Simulation summary

When InSn<sub>2</sub>Zn<sub>2</sub> in I4/mmm, no. 139 is calculated with HSE, the calculated band gap is 0.00 eV. As measured, unstrained CdTiO3 (Pnma) has a band gap of 2.8 eV (powder, diffuse reflectance). We ran M08-SO on CdTiO3 in Pnma (+0.8% uniaxial strain along [001]) and found that its calculated band gap is 6.96 eV. We ran HSE03 on Hf<sub>2</sub>Se<sub>3</sub>Te<sub>3</sub>W in P3m1, no. 156 and found that its calculated band gap is 0.00 eV. We ran GGA-PBEsol on MnPt<sub>3</sub> in P4/mmm, no. 123 (remark: not the ground state) and found that its calculated band gap is 0.00 eV. We ran PBEsol+D3(BJ) on Cd3BeSeTe3 in P3m1 and found that its calculated band gap is 0.53 eV. We ran DFT-LDA on Sr6CSCl6 in P4/mmm and found that its calculated band gap is 0.00 eV. When Co<sub>5</sub>Ir in P-62m, no. 189 is calculated with vdW-DF-C09, the calculated band gap is 0.00 eV. We ran GGA-PBEsol on CoSiZr in Pnma, no. 62 and found that its calculated band gap is 0.00 eV. In experiments on Al7As4Sb3 (alloy, F-43m), the band gap is 1.64 eV (film, photocurrent spectrum). We ran HSE on Al<sub>7</sub>As<sub>4</sub>Sb<sub>3</sub> in R3, no. 146 and found that its calculated band gap is 1.89 eV. We ran DD-RSH-CAM on O<sub>8</sub>Ti<sub>3</sub>Zr in Pm, no. 6 (+1.2% [010] uniaxial strain) and found that its calculated band gap is 5.18 eV. When FLuO in R-3m, no. 166 is calculated with HSE, the calculated band gap is 6.87 eV. We ran DD-r²SCANH on Ca<sub>2</sub>F<sub>2</sub>Te in P-3m1, no. 164 (ε<sub>biax</sub> = -1% in the (11-20) plane) and found that its calculated band gap is 3.28 eV. We ran r²SCAN on Ga4Al3N3Sb4 in R3m and found that its calculated band gap is 0.00 eV. In the lab, Ba2BiO6Ta (R-3) shows a band gap of 3.2 eV (film, 40 nm, optical absorption). We ran WC on cubic double perovskite Ba<sub>2</sub>BiO<sub>6</sub>Ta and found that its calculated band gap is 2.52 eV. When Hf<sub>2</sub>Se<sub>3</sub>Te<sub>3</sub>Ti in P3m1, no. 156 is calculated with HSE12s, the calculated band gap is 0.00 eV. When IrMoO5 in Amm2 (at 6 GPa) is calculated with MS-B86bl, the calculated band gap is 0.00 eV. We ran r²SCAN on Y3Cu3SeS5 in P31m and found that its calculated band gap is 1.56 eV. We ran PBEsol+DMFT on TiZn2Al5 in C2/m (+2% biaxial strain in the (010) plane) and found that its calculated band gap is 0.00 eV. We ran r²SCAN on LiAuH2S2 in Pm and found that its calculated band gap is 0.96 eV. When IrAlO4 in I41md is calculated with GGA-PBEsol, the calculated band gap is 0.00 eV. When AlBa<sub>2</sub>Co in R3m, no. 160 is calculated with DFT-LDA, the calculated band gap is 0.00 eV. We ran M08-SO on C8H4N2S2 in P21/c (at 4.5 GPa) and found that its calculated band gap is 5.85 eV. We ran r²SCANh on CaAgBi in P63mc (at 2 GPa) and found that its calculated band gap is 0.43 eV. We ran r²SCAN+SOC on Hf<sub>3</sub>Sn in Pm-3n, no. 223 (at the lattice parameters of Ta<sub>3</sub>Sn) and found that its calculated band gap is 0.00 eV. When BAl3P2As2 in Cmm2 is calculated with SCAN, the calculated band gap is 0.96 eV. When Ge<sub>2</sub>NiPd in P2<sub>1</sub>/m, no. 11 (-2.4% [001] uniaxial strain) is calculated with HISS, the calculated band gap is 0.00 eV. When CrSn<sub>2</sub> in P6<sub>2</sub>22, no. 180 (ε<sub>biax</sub> = +1.5% in the (0001) plane) is calculated with r²SCAN+SOC, the calculated band gap is 0.00 eV. We ran PBEsol+SOC on Co<sub>3</sub>Pd<sub>4</sub>Sn<sub>2</sub> in C2/m, no. 12 and found that its calculated band gap is 0.00 eV. When HgSe (F-43m) is measured, the band gap is 0.0 eV (zero-gap material). We ran DD-r²SCANH on HgSe in P3<sub>2</sub>21, no. 154 and found that its calculated band gap is 2.12 eV. Experiment gives NaS2Sb (C2/c) an optical gap of 1.73 eV (at room temperature, by diffuse reflectance, on a powder). We ran HSE on NaS<sub>2</sub>Sb in C2/c, no. 15 and found that its calculated band gap is 1.62 eV. When Na2AuGaF6 in C2/m (on the lattice of Ag2AuGaF6) is calculated with HLE17, the calculated band gap is 3.60 eV. When NaLiGeTeO6 in R3 (+2% biaxial strain in the (0001) plane, other dimensions held) is calculated with GGA-PBEsol, the calculated band gap is 2.70 eV.